Calculated properties

According to DFT (PBE), rhombohedral AgBiSe2 (R-3m) has a cell volume per atom of 25.3 A^3/atom. Experimentally, it has a volume of 24.77 Å³/atom (diffraction).

At the hybrid DFT (HSE06) level, Pb2SeTe (R3m) (on the lattice of Hg2SeTe) shows a calculated band gap of 0.74 eV. Experimentally, unstrained PbSe0.5Te0.5 (alloy, Fm-3m) has a band gap of 0.3 eV (300 K, optical gap).

According to DFT (r2SCAN), a sheet of ScBiSb2Te6 (remark: doubtful) has an IP of 4.95 eV.

At the vdW-DF-C09 level, WZrRuN3 (P-6) shows an electronic DOS in a window of about ±0.2 eV centered on the Fermi energy of 0.706 states/eV per atom.

At the DFT (PBEsol) level, TiNbAlC (P-3m1) (-1.2% uniaxial strain along [1-100]) (remark: doubtful: the k-mesh, or the interpolation on it, may be too coarse) shows an electronic DOS in a window of about ±0.2 eV centered on the Fermi energy of 0.296 states/eV per atom.

According to DFT (PBE), Ti3Mo5CN7 (Cm) (+2.4% biaxial strain in the (010) plane) has a unit-cell edge length a of 10.17 Å, a b lattice parameter of 5.654 Å, a lattice parameter c of 5.753 Å, a volumetric mass density of 7.363 g/cm3, a mean nearest-neighbour (NN) spacing of 2.175 Å and a min. Ti–1NN distance of 2.143 Å.

According to PET-MAD-S 1.6 (machine-learned potential), ScIn2AlN4 (P3m1) (on the lattice of ScIn2GaN4) has a lowest Γ-point phonon frequency excluding acoustic modes (imaginary reported as negative) of 71.82 cm^-1.

At the DFT (r2SCAN) level, half-Heusler YNiBi (F-43m) shows a bulk elastic modulus of 88 GPa.